Ti6HfNb2In3 (Cmmm), -2.4% biaxial strain in the (001) plane by DFT-r2SCAN => lowest Γ-point phonon frequency excluding acoustic modes (imaginary reported as negative) 26.53 1/cm
Gd2Cu2GeSn (P-6m2) by SevenNet-l3i5 (machine-learned potential) => bulk modulus B 75 GPa
ScNiF₆ (#148) by r²SCAN+rVV10 => magnetization M 0.38 μB/atom
Zn₃Al₂ (#139) by DFT-PBEsol => lowest Γ-point phonon frequency excluding acoustic modes (imaginary reported as negative) 46.10 1/cm, ab-plane electron-phonon resistivity at 300 K 3.821 μΩ·cm, phonon contribution to the c-axis resistivity at 300 K 4.392 μΩ·cm, electron-phonon coupling parameter 0.453, electronic MFP λ_e (T = 300 K) 16.26 nm
Nb₄Pt (#69) by r²SCAN+SOC => atomic volume 17.4 Å^3/atom
AlGaSbBi (#24) by MACE-MPA-0 (machine-learned potential) => E_form -0.06 eV per atom
ZnLaScCd (#216) by DFT-r2SCAN => calculated density 6.079 g cm⁻³, mean nearest-neighbor separation 3.177 angstrom, lattice constant a 7.338 angstrom, ⟨d⟩ from the Zn site to its 8 NNs 3.177 angstrom
CsClF₆ (#148) by MS1 => calculated min. direct gap 3.534 eV
SrMg₂P₂O₈ (#147) by PET-MAD-S 1.6 (machine-learned potential) => atomic volume 14.3 Å^3/atom
Hf₂MnRh (#123), -0.8% uniaxial strain along [110] by DFT-PBEsol => DOS within ~0.2 eV of E_F 0.297 states/eV per atom, mean Fermi velocity ⟨v_F⟩ 3.841 10⁵ m/s, E_strain 0.628 meV per atom, σ (uniaxial, tension positive) -1.589 GPa
AgAu₂Al (#8) by DFT-PBEsol (remark: doubtful: it relaxed to a cell whose proportions differ from the given one's by over 8%) => DOS within ~0.2 eV of E_F 0.241 states/eV per atom, mean Fermi velocity ⟨v_F⟩ 9.432 10⁵ m/s, modulus of rigidity (Hill average) 34.26 GPa, isotropic Young's modulus in the Voigt–Reuss–Hill (VRH) scheme 95.15 GPa, direction-averaged Drude plasma frequency 6.542 eV, product of resistivity and electron mean free path, averaged over directions 12.33 10⁻¹⁶ Ω m²
In₂Ga₂AsSbP₂ (#6) by DFT-r2SCAN (remark: without LO-TO splitting) => highest-frequency Γ mode without LO–TO splitting 354 1/cm
InGaAlP3 (Cc) by DFT-r2SCAN => E_form -0.54 eV per atom
ZnGa2GeO6 (P-3m1) by rVV10 => atomic volume 11.5 Å^3/atom
TiPd₂ (#139), -2% uniaxial strain along [001] by DFT-r2SCAN => lattice constant a 3.271 angstrom, c-axis length 8.494 angstrom, calculated density 9.527 g cm⁻³, mean nearest-neighbor separation 2.677 angstrom, minimum first-shell distance around Pd 2.677 angstrom, distance from Pd to its farthest first-shell neighbor 3.271 angstrom; vs experiment: unstrained TiPd2 (MoSi2 type, I4/mmm): a = 3.24, c = 8.48 Å
CaPtP (#109) by DFT-HSE06 => E_form -1.23 eV per atom
HfSSe (#164) by DFT-r2SCAN (remark: doubtful: it includes the strain energy of another functional's geometry) => E_form -1.69 eV per atom
ZrSe2 (R-3m) by r²SCAN+rVV10 => lattice constant a 3.791 angstrom, c-axis length 19.05 angstrom, calculated density 5.235 g cm⁻³, mean nearest-neighbor separation 2.692 angstrom; vs experiment: ZrSe2 (hexagonal, P-3m1): density 5.48 g/cm³
Ru₃CoNi₂ (#47) by DFT-r2SCAN => calculated E_gap 0.00 eV
Ag₂CdGeS₄ (#121), -2% uniaxial strain along [100] by PET-OMat-S (machine-learned potential) => lowest Γ-point phonon frequency excluding acoustic modes (imaginary reported as negative) 37.13 1/cm
Li₂TaNbO₆ (#38) by DFT-r2SCAN => distance from Ta to its farthest first-shell neighbor 1.975 angstrom
PtAu (#166) by DFT (LDA) => atomic volume 15.7 Å^3/atom
ZrTa₂Rh₉ (#164), -1% uniaxial strain along [11-20] by DFT-r2SCAN => calculated E_gap 0.00 eV
FeCd2 (Cmcm) by DFT-PBEsol (remark: without LO-TO splitting) => highest-frequency Γ mode without LO–TO splitting 215 1/cm
In3YSb2Te6 (Cm) by optB88-vdW => directional harmonic mean hole mass ⟨1/m_h*⟩⁻¹ 0.439 m_0
Ru₅Ni (#123) by PET-OMat-S (machine-learned potential) (remark: without LO-TO splitting) => highest-frequency Γ mode without LO–TO splitting 243 1/cm
SiS₂ (#9) by DFT-PBEsol => bulk modulus B 26 GPa
BaNbP₂O₈ (#12) by DFT-PBEsol => lowest Γ-point phonon frequency excluding acoustic modes (imaginary reported as negative) 49.15 1/cm
CdZn₆S₇ (#160) by HISS => atomic volume 20.3 Å^3/atom
Hf₂ZrTaN₄ (#156) by DFT-r2SCAN => E_form -1.70 eV per atom
hcp Co, +4.5% shear strain between [1-100] and [0001] by AM05 => DOS within ~0.2 eV of E_F 0.840 states/eV per atom, mean Fermi velocity ⟨v_F⟩ 3.495 10⁵ m/s, spin polarization P close to the Fermi level -63.38 %, largest atomic spin magnetic moment 1.681 μ_B, E_strain 7.552 meV per atom, shear component of the stress tensor 5.052 GPa; vs experiment: unstrained Co (P63/mmc): ordered moment 1.71 μB (powder, for Co)
cubic double perovskite Sr₂AlNbO₆ by DFT-HSE06 => atomic volume 11.7 Å^3/atom